Q: What does r²SCAN give for Ba4Bi3 (I-43d) (-0.75% (111) biaxial strain)?
A: The energy relative to the unstrained cell is 0.806 meV/atom and the mean in-plane stress, positive in tension is -0.321 GPa.

Task: estimate the r²SCAN result for CoNiSi2 (P4/mmm).
Answer: density of states within about 0.2 eV of the Fermi level 0.483 states/eV per atom and mean Fermi velocity 4.293 10⁵ m/s

Q: What does GGA-PBEsol give for AgIn (P-6m2) (+1% (11-20) biaxial strain) (remark: doubtful)?
A: The energy relative to the unstrained cell is 0.702 meV/atom.

Q: What does GGA-PBEsol give for a sheet of In3GaS4 (+0.5% biaxial strain in its plane) (remark: doubtful)?
A: The ionization potential is 6.40 eV.

Task: estimate the MACE-MPA-0+D3(BJ) (machine-learned potential) result for ScInYN3 (P-3m1) ((0001) plane strained biaxially by +1.5%, remaining dimensions unchanged).
Answer: energy relative to the unstrained cell 7.785 meV/atom and mean in-plane stress, positive in tension 6.268 GPa

Q: What does GGA-PBE give for CuAlSb4O12 (P2/m)?
A: The volume is 11.8 Å³ per atom.

Q: What does PBE+D3(BJ) give for Mo2SSe3 (P3m1) (+2% (0001) biaxial strain)?
A: The volume is 19.7 Å³ per atom.

Task: estimate the DFT-LDA result for Fe6Co6PtNi (P4mm) (pressure: 4 GPa).
Answer: density of states within about 0.4 eV of the Fermi level 0.999 states/eV per atom, spin polarisation near the Fermi level -57.82 % and largest spin moment on one atom 2.686 μB

Q: What does HSE06@PBE give for BaSiN2 (R3m) (at the lattice parameters of PbSiN2)?
A: The calculated smallest direct gap is 1.613 eV.
In the lab, unstrained BaSiN2 (Cmce) shows an optical gap of 4.1 eV (roughly, at an unstated temperature).

Task: estimate the PBE+D3(BJ) result for kochkarite (PbBi4Te7) ((0001) plane strained biaxially by +1.5%, remaining dimensions unchanged) (remark: doubtful: the gap is so narrow that the bands may be inverted).
Answer: hole mass (harmonic mean over directions) 0.086 m_e

Task: estimate the r²SCAN result for W2TiVO8 (Cmm2).
Answer: formation energy -2.51 eV per atom

Q: What does GGA-PBE give for rutile (titanium dioxide) (remark: doubtful: it includes the strain energy of another functional's geometry)?
A: The energy relative to the P6222 structure is -4.79 meV/atom.

Q: What does r²SCAN give for TlTi5S8 (C2/m) (+1.2% (001) biaxial strain)?
A: The energy relative to the unstrained cell is 1.355 meV/atom and the mean in-plane stress, positive in tension is 1.201 GPa.

Q: What does GGA-PBEsol give for HfSnO4 (Cm)?
A: The volume is 14.3 Å³ per atom.

Q: What does GGA-PBEsol give for CaSrZr2O6 (P4/mmm)?
A: The formation energy is -3.30 eV per atom.

Task: estimate the rSCAN result for Pt (Im-3m).
Answer: density of states within about 0.2 eV of the Fermi level 0.915 states/eV per atom, mean Fermi velocity 7.241 10⁵ m/s and energy relative to the hcp structure 25.65 meV/atom

Task: estimate the RPBE result for Ga3SbS4 (I4/mmm) (-4.5% (001) biaxial strain) (remark: doubtful).
Answer: density of states within about 0.2 eV of the Fermi level 0.348 states/eV per atom

Q: What does GGA-PBE give for SiO2 (P6222) (remark: doubtful)?
A: The hole mass (harmonic mean over directions) is 2.696 m_e.

Q: What does r²SCAN give for magnesium zirconate (Cm) ((001) plane strained biaxially by -3.6%, remaining dimensions unchanged)?
A: The calculated smallest direct gap is 3.415 eV.

Q: What does rigid-ion Morse (force field) give for Mg2ZnO3 (P-3m1) (-2% uniaxial strain along [0001])?
A: The lowest optical phonon at the zone centre (negative if imaginary) is 164.5 cm⁻¹.

Q: What does r²SCAN give for SrMnSbF (P4/nmm) (+1.5% biaxial strain in the (001) plane)?
A: The lattice constant a is 4.390 Å, the lattice constant c is 9.319 Å, the density is 5.239 g/cm³, the mean distance to the nearest neighbour is 2.641 Å, the shortest distance from Mn to its first shell of neighbours is 2.752 Å and the longest distance from Mn to its first shell of neighbours is 3.104 Å.

Task: estimate the GGA-PBEsol result for Sr6GaN5 (P63/mcm) (+1% (0001) biaxial strain).
Answer: energy relative to the unstrained cell 1.908 meV/atom and mean in-plane stress, positive in tension 1.550 GPa

Task: estimate the GGA-PBEsol result for MgCdSn2P4 (I-4) (+2% (001) biaxial strain).
Answer: calculated band gap 0.71 eV

Q: What does GGA-PBE give for magnesium orthosilicate (I4/mmm) (remark: without LO-TO splitting)?
A: The highest zone-center phonon frequency is 853 cm⁻¹.
As measured, Mg2SiO4 (spinel, Fd-3m) has a highest zone-centre phonon of 837 cm⁻¹ (powder, micro-Raman).